First-principles data

## MoPt2Co (space group P4/mmm)
TPSS results
magnetic moment: 0.6 μB per atom

## BaFeO<sub>3</sub> (space group Pm-3m), biaxially strained by -1.5% in the (001) plane
HSE06 results
magnetic moment: 0.8 μB per atom
observed: unstrained BaFeO3 (cubic perovskite, Pm-3m): saturation moment per atom 0.7 μB (powder, in a saturating field, magnetisation)

## Mn3AuN (space group Pm-3m)
HSE06 results
remark: not the ground state
magnetic moment: 2.3 μB per atom

## CoNiCu (space group I4mm)
r2SCAN results
magnetic moment: 0.8 μB per atom

## CoNiHg2 (space group P4/mmm)
optB88-vdW results
magnetic moment: 0.2 μB per atom

## tetragonal iron hemiboride (space group I4/mcm), 4 GPa
HSE06 results
magnetic moment: 1.7 μB per atom
observed: Fe2B (I4/mcm) at ambient pressure: saturation moment per atom 1.27 μB (extrapolated to 0 K)

## iron(III) arsenate (FeAsO<sub>4</sub>) (space group I4<sub>1</sub>md)
PBEsol results
magnetic moment: 0.2 μB per atom

## WVS4 (space group No. 38), with the lattice vectors of NbWS4
vdW-DF-cx results
magnetic moment: 0.1 μB per atom

## FeNiPd<sub>7</sub> (space group Fmm2)
HSE06 results
magnetic moment: 0.8 μB per atom

## Ti<sub>2</sub>Ge<sub>2</sub>O<sub>7</sub> (space group C2/m)
TM results
magnetic moment: 0.2 μB per atom

## Pd2NiSn (space group Fm-3m), on the lattice of Pd2AgSn
AM05 results
magnetic moment: 0.0 μB per atom

## CrRh<sub>4</sub> (space group I4/m), uniaxially strained by -0.5% along [100]
MGGAC results
magnetic moment: 0.3 μB per atom